Calculations on Hf3NH2 (R-3m) with DFT (PBEsol) yield a cell volume per atom of 11.9 Å^3/atom.
With r2SCAN+rVV10, we obtain for In3GaSeS3 (P21/m) a cell volume per atom of 23.8 Å^3/atom.
Calculations on Zr3CdO (Pm-3m) with r2SCAN meta-GGA yield a cell volume per atom of 18.0 Å^3/atom.
Calculations on KHf2Zr4As3Te6 (C2/m) with r2SCAN meta-GGA yield a cell volume per atom of 30.3 Å^3/atom.
Calculations on Sc2O (P-3m1) with DFT (PBEsol) yield a cell volume per atom of 15.2 Å^3/atom.
Calculations on ScCoSi (Pnma) with r2SCAN meta-GGA yield a cell volume per atom of 14.5 Å^3/atom.
Calculations on WMo2O6 (P321) with r2SCAN+U yield a cell volume per atom of 11.8 Å^3/atom.
With r2SCAN+rVV10, we obtain for MgSnAsP (I212121) a cell volume per atom of 26.0 Å^3/atom.
With r2SCAN meta-GGA, we obtain for PtGaO2 (P63/mmc) a cell volume per atom of 11.2 Å^3/atom.
With r2SCAN meta-GGA, we obtain for Sr7Al6HfO18 (R-3) a cell volume per atom of 14.0 Å^3/atom.
Calculations on Pb4MgSeS4 (C2/m) with r2SCAN+rVV10 yield a cell volume per atom of 25.1 Å^3/atom.
With r2SCAN meta-GGA, we obtain for Pa2BeB10 (Cmmm) a cell volume per atom of 9.4 Å^3/atom.
With r2SCAN meta-GGA, we obtain for La8Mg2N9 (R-3m) a cell volume per atom of 17.6 Å^3/atom.
Calculations on MoSiN4 (P-6m2) with r2SCAN meta-GGA yield a cell volume per atom of 8.7 Å^3/atom.
With r2SCAN+U, we obtain for CuMg3O4 (I4/mmm) a cell volume per atom of 9.3 Å^3/atom.
With r2SCAN meta-GGA, we obtain for AcRh3O6 (C2/m) a cell volume per atom of 13.9 Å^3/atom.
With r2SCAN+rVV10, we obtain for ZnSnSe3 (I-42d) a cell volume per atom of 26.5 Å^3/atom.
With HSE06 hybrid DFT, we obtain for PO2Cl (Pna21) a cell volume per atom of 22.1 Å^3/atom.
Calculations on KZnGaSi3As2Se (P3m1) with r2SCAN meta-GGA yield a cell volume per atom of 23.1 Å^3/atom.
With DFT (PBEsol), we obtain for LuCu6Ta7O22 (C2) a cell volume per atom of 11.8 Å^3/atom.
With r2SCAN meta-GGA, we obtain for Y2InGa3O9 (P63cm) a cell volume per atom of 12.0 Å^3/atom.
As measured, MgSiO3 (Pbcn) has a volume of 10.75 Å³/atom (diffraction). Calculations on MgSiO3 (Pbcn) with r2SCAN meta-GGA yield a cell volume per atom of 10.7 Å^3/atom.
With r2SCAN+rVV10, we obtain for In7AlAs8 (F-43m) a cell volume per atom of 27.4 Å^3/atom.
With r2SCAN+U, we obtain for ZnSi2O5 (Cccm) (treated as non-magnetic) a cell volume per atom of 14.5 Å^3/atom.
Calculations on Sr2HfSe4 (Pbam) with r2SCAN+rVV10 yield a cell volume per atom of 27.9 Å^3/atom.
In experiments on Sn6SiO8 (P63mc), the volume is 18.77 Å³/atom (diffraction). With r2SCAN meta-GGA, we obtain for Sn6SiO8 (F-43m) a cell volume per atom of 18.5 Å^3/atom.
In the lab, HgO (Imm2) shows a volume of 16.13 Å³/atom (diffraction). Calculations on HgO (P41) with r2SCAN+D4 yield a cell volume per atom of 17.1 Å^3/atom.
With DFT (PBEsol), we obtain for InGa (P4/mmm) a cell volume per atom of 21.7 Å^3/atom.
With r2SCANh, we obtain for Hf2(CN2)F6 (I222) a cell volume per atom of 11.3 Å^3/atom.
Calculations on NaSbN2 (R3m) with rev-vdW-DF2 yield a cell volume per atom of 13.0 Å^3/atom.
With r2SCAN meta-GGA, we obtain for Hf2TiO6 (Pbcn) a cell volume per atom of 11.5 Å^3/atom.
With r2SCAN+rVV10, we obtain for FeSeS (P21/c) a cell volume per atom of 14.8 Å^3/atom.